DFT results

crystal & symmetry & system & method & remark & result & observed \\
\hline
Pt$_{2}$Co$_{3}$Si$_{10}$ & I4/mmm, tetragonal & -1.5% biaxial strain in the (100) plane, other dimensions held & TPSS & - & density of electronic states g(E) within roughly 0.4 eV on either side of the Fermi level 0.220 states/eV per atom & - \\
Tl2MnO2F & C2/m & - & DFT (r2SCAN) & - & maximum local spin moment 4.420 Bohr magnetons & - \\
Sb$_{2}$RuFeO$_{6}$ & Pmm2, orthorhombic & - & DFT (PBE) & doubtful & ΔE$_{f}$ -1.0 eV per atom & - \\
NiPt$_{2}$Fe & P4/mmm, tetragonal & +1% biaxial strain in the (110) plane & DFT (PBE) & - & mean atomic volume 14 Å^3/atom & - \\
chalcopyrite InLiTe$_{2}$ & I-42d, tetragonal & - & DFT (PBEsol) & - & m$_{e}$* 0.19 m0 & - \\
WSnO$_{5}$ & Pm, monoclinic & - & HSE06@PBE & - & calculated electronic band gap 2.1 eV & - \\
PbSn$_{2}$SiO$_{8}$ & P2, monoclinic & - & DFT (PBEsol) & - & mean atomic volume 11 Å^3/atom & - \\
Ti$_{2}$SrBaO$_{6}$ & Fm-3m, cubic & -0.5% uniaxial strain along [110] & DFT (PBE) & doubtful & hole effective mass m$_{h}$* harmonically averaged over directions 1.182 m0 & - \\
Zn$_{2}$CdMgO$_{4}$ & Amm2, orthorhombic & -1.2% biaxial strain in the (001) plane & DFT (PBE) & - & lowest zone-centre optic mode frequency (negative when imaginary) 50.25 cm^-1 & - \\
Co$_{7}$Fe & P-6m2, hexagonal & +1.6% biaxial strain in the (0001) plane, other dimensions held & MEAM (force field) & - & strain-induced change in total energy 8.169 meV/atom; average in-plane stress (tensile positive) 7.016 GPa & - \\
sinoite (Si$_{2}$N$_{2}$O) & - & +2% uniaxial strain along [001], other dimensions held & MS2 & - & hole effective mass m$_{h}$* harmonically averaged over directions 2.233 m0 & - \\
TaNaSe$_{3}$ & R3c, rhombohedral & - & DFT (LDA) & - & mean atomic volume 23 Å^3/atom & - \\
Fe2RuNiB2 & Fmm2 & - & DFT (PBE) & - & net magnetization 0.8 Bohr magnetons per atom & - \\
PtSn$_{2}$S$_{5}$Se & P3m1, trigonal & +1% uniaxial strain along [0001] & PBE+D3(BJ) & - & mean atomic volume 21 Å^3/atom & - \\
NaAlI4 & - & sheet & PBE0@PBE & - & electron affinity (EA) 3.5 eV & - \\
hexagonal ZnSe & - & - & PBE0 & - & calculated electronic band gap 3.0 eV & band gap = 2.8 eV (wurtzite) \\
Ta3WC4 & C2/c & +1.6% uniaxial strain along [100] & DFT (r2SCAN) & - & density of electronic states g(E) within roughly 0.4 eV on either side of the Fermi level 0.308 states/eV per atom & - \\
ThNa$_{2}$F$_{6}$ & P-62m, hexagonal & - & DFT (r2SCAN) & - & lowest zone-centre optic mode frequency (negative when imaginary) -56.04 cm^-1; average electronic part of the relative permittivity 2.292; polarization-averaged long-wavelength refractive index 1.514; n$_{e}$ − n$_{o}$ 0.046 & - \\
NbScBa$_{2}$O$_{6}$ & P4/mmm, tetragonal & - & DFT (PBEsol) & - & ΔE$_{f}$ -3.2 eV per atom & - \\
SnCdSTe & R3m, rhombohedral & - & DFT (PBEsol) & - & ΔE$_{f}$ -0.3 eV per atom & - \\
B2 OsTi & - & - & DFT (PBE) & - & theoretical density 13.36 g cm⁻³; mean nearest-neighbor separation 2.679 Å; cell parameter a 3.093 Å; ⟨d$_{NN}$⟩ (Os site, 8-fold coordination) 2.679 Å & a = 3.07 Å (CsCl type) \\
Os$_{3}$LaSi$_{2}$ & P6/mmm, hexagonal & - & LAK & doubtful: it includes the strain energy of another functional's geometry & ΔE$_{f}$ -0.4 eV per atom & - \\
InLiO$_{2}$ & R-3m, rhombohedral & +1.5% uniaxial strain along [0001] & LAK & - & calculated electronic band gap 3.2 eV & InLiO2 (I41/amd): optical gap = 4.0 eV (from a Tauc plot, at an unstated temperature, by diffuse reflectance, on a powder) \\
SnSi$_{3}$CGe$_{3}$ & Cm, monoclinic & -2.25% biaxial strain in the (001) plane & GFN1-xTB (tight binding) & - & mean atomic volume 20 Å^3/atom & - \\